DFT-PBE predicts that Cs2AgInI6 double perovskite has a softest optical mode frequency at q = 0 (negative if unstable) of -32.90 cm-1. DFT-PBEsol predicts that AlB2-type TaB2 [P6/mmm] has a softest optical mode frequency at q = 0 (negative if unstable) of 412.9 cm-1. SevenNet-0 (machine-learned potential) predicts that B3Al2Sb5 [Imm2, orthorhombic] has a softest optical mode frequency at q = 0 (negative if unstable) of 53.96 cm-1. CHGNet 0.3.0 (machine-learned potential) gives bcc iron [Im-3m, cubic] an aggregate compressional wave velocity VP of 4.226 km s⁻¹, a polycrystalline transverse sound velocity of 1.786 km s⁻¹ and a ΘD (elastic) of 266.0 K. As measured, it has a longitudinal speed of sound of 5940 m/s, or 5.94 km/s (298 K), a transverse speed of sound of 3220 m/s and a Debye temperature of 470 K (α, bulk). DFT-PBE predicts that CuFCl [F-43m] has a D_calc of 4.419 g/cm^3, a mean distance to the closest neighbouring atom of 2.433 Å, an a-axis lattice constant of 5.619 Å and an average Cu-site bond length (8 nearest neighbors) of 2.433 Å. rigid-ion Morse (force field) predicts that Ba2SnTiO6 [P4/mmm, tetragonal] ([100] axis strained by +1%, remaining dimensions unchanged) has a strain energy of 0.997 meV per atom and a uniaxial normal stress (compression negative) of 2.340 GPa. DFT-PBEsol predicts that SrAl4O7 [C2/c] (-2.4% uniaxial strain along [100]) has a mean atomic volume of 13 A^3/atom. Measurements on unstrained SrAl4O7 (C2/c) find a volume of 13.03 Å³/atom (diffraction). revTPSS gives Mo (molybdenum) a bulk modulus of 279 GPa. As measured, it has a bulk modulus of 261 GPa (fiber). PET-MAD-S 1.6 (machine-learned potential) predicts that CuGaTe2 [I41/amd] has a bulk modulus of 61 GPa. Experiment gives CuGaTe2 (I-42d) a bulk modulus of 51.5 GPa (from speeds of sound). SCAN predicts that SnGeSe2 [P21/m, monoclinic] (remark: doubtful: it includes the strain energy of another functional's geometry) has a ΔEf of -0.3 eV atom⁻¹. DFT-PBE gives HfZrGe2O8 [I-4, tetragonal] (+3% (001) biaxial strain) a mean in-plane stress (negative in compression) of 12.01 GPa. DFT-PBE gives GeNbO3 [Amm2] a D_calc of 5.235 g/cm^3, a mean distance to the closest neighbouring atom of 1.969 Å, an a-axis lattice constant of 4.131 Å, a b-axis length of 5.661 Å, a cell length c of 5.792 Å and an average Nb-site bond length (6 nearest neighbors) of 2.043 Å. WC predicts that BaHBr (barium hydride bromide) [P4/nmm, tetragonal] (using the BaFBr cell parameters) has a calculated E_gap of 3.1 eV. PET-MAD-S 1.6 (machine-learned potential) gives Pb4S2SeTe [P2/m, monoclinic] an arithmetic mean of the Voigt and Reuss shear moduli of 23.50 GPa, an E_VRH of 60.71 GPa, a Poisson's ratio from the Hill-averaged bulk and shear moduli of 0.291, an aggregate compressional wave velocity VP of 3.212 km s⁻¹, a polycrystalline transverse sound velocity of 1.743 km s⁻¹ and a ΘD (elastic) of 187.4 K. rVV10+U gives NaLaTi2O6 [P4/mmm] (remark: doubtful) a me* of 0.72 m_0. DFT-PBE gives a sheet of ZrPtS4 (+2% uniaxial strain in its plane, at right angles to a shortest lattice vector) an ionization potential (IP) of 6.2 eV. DFT (LDA) gives 1T-PtSe2 [P-3m1] (-2% biaxial strain in the (0001) plane) a D(E) averaged from about 0.2 eV below to about 0.2 eV above EF of 0.253 states/eV per atom, an avg. Fermi velocity vF of 4.725 10⁵ m/s, a strain energy of 10.67 meV per atom and a mean in-plane stress (negative in compression) of -4.332 GPa. DFT-PBE gives PtPdGe2 [Pmc21, orthorhombic] (using the PtNiGe2 cell parameters) a calculated E_gap of 0.0 eV. DFT-PBEsol predicts that BaAl2SnO6 [R32, rhombohedral] (pressurized to 7.5 GPa) (remark: doubtful) has a direction-averaged hole mass mh (harmonic mean) of 0.931 m_0. DFT (r2SCAN) gives CaMgF4 [Cmcm] a calculated Eg^dir of 6.483 eV. DFT-PBEsol predicts that ilmenite NaSbO3 [R-3] (-0.5% biaxial strain in the (0001) plane) has a static εr of 8. PBE+U predicts that cobalt chromite spinel has an a-axis lattice constant of 8.468 Å. As measured, it has a = 8.332 Å (spinel, X-ray diffraction). DFT-PBE predicts that TiSiC2 [Cm, monoclinic] (pressurized to 3 GPa) has a first-shell Ti bond distance (max.) of 2.069 Å and a relative volume change of -1.607 %. DFT (r2SCAN) predicts that Mg4HfSnO8 [P2/m, monoclinic] has a me* of 0.43 m_0.